Simulation summary

DFT-PBE run on TiNbAlC [#187], under biaxial strain of +1% in the (0001) plane, other dimensions fixed finished: average DOS within approximately ±0.2 eV of the Fermi level = 0.358 states/eV per atom
PET-OMat-S (machine-learned potential) run on Co2Ni6Si3Ge [P3m1] finished: single-crystal elastic constant C44 = 50.37 GPa, Poisson's ratio from the Hill-averaged bulk and shear moduli = 0.374, speed of sound (longitudinal, polycrystalline) = 5.934 km/s, isotropic aggregate VS = 2.659 km/s, θD from elastic constants = 400.4 K
DFT-PBEsol run on SnPtSe₂S₂, 2D slab, under an in-plane biaxial strain of +4.5% finished: calculated Eg^dir = 1.291 eV
DFT-PBEsol run on Ti₂GaSeS₂ [#5], -1.2% strain applied along the [010] axis finished: average DOS within approximately ±0.2 eV of the Fermi level = 0.651 states/eV per atom, strain energy Es = 0.683 meV/atom, stress along the uniaxial loading direction (positive for tension) = -1.070 GPa
GW (G0W0@PBE) run on B1 NaI finished: calculated band gap = 5.79 eV; vs experiment: band gap 5.89 eV
DFT-PBE run on CaMnBi2 [P4/nmm] (remark: not the ground state) finished: average DOS within approximately ±0.2 eV of the Fermi level = 0.580 states/eV per atom, spin polarization near EF = -10.33 %, maximum site-projected spin moment = 3.987 μ_B; vs experiment: ordered moment 3.73 μB (for Mn, at 10 K, by neutron diffraction, on a powder)
PET-OMat-S (machine-learned potential) run on rutile TiO₂ [#136], (001) biaxial strain, ε = +1.5% finished: average volume per atom = 10.9 Å^3/atom; vs experiment: unstrained TiO2 (P42/mnm): volume 10.41 Å³/atom (diffraction)
DFT (LDA) run on MnI₂ [#164], at p = 2 GPa (remark: not the ground state; without LO-TO splitting) finished: maximum zone-center phonon frequency (no LO-TO splitting) = 201 cm⁻¹
PBEsol0 run on BaSrZr₂O₆ [#25], +3% strain applied along the [001] axis finished: calculated Eg^dir = 6.031 eV
DFT-PBEsol run on InGaSeTe [#8], under biaxial strain of -1.5% in the (100) plane, other dimensions fixed finished: average DOS within approximately ±0.4 eV of the Fermi level = 0.397 states/eV per atom, strain energy Es = 5.116 meV/atom, mean in-plane normal stress in the tension-positive convention = -2.191 GPa
Stillinger-Weber (force field) run on Cd₃Zn₃STe₅ [#8], under biaxial strain of -1.5% in the (001) plane, other dimensions fixed finished: strain energy Es = 5.028 meV/atom, mean in-plane normal stress in the tension-positive convention = -1.873 GPa
HSE06@PBE run on Zn3SSeTe [Cm], -2.4% uniaxial strain along [010], other dimensions held finished: calculated Eg^dir = 1.829 eV